* YbPO4 in I41/amd: rVV10 theoretical Eg 0.00 eV
* lithium triniobate (LiNb3O8) in P2_1/c: PBE0 theoretical Eg 5.49 eV; vs lab value: band gap = 3.71 eV (powder, diffuse reflectance)